| formula | space group | method | atomic volume [Å^3/atom] | expt. |
|---|---|---|---|---|
| Bi2Sb2SeTe5 | Pm | SevenNet-l3i5+D3(BJ) (machine-learned potential) | 32 | - |
| CoWP | Pnma | PBE | 12 | - |
| antifluorite Na2Se | Fm-3m | PBE | 27 | volume 26.31 Å³/atom (diffraction) |
| CrOBr | Pmmn | rev-vdW-DF2 | 17 | volume 17.40 Å³/atom (diffraction) |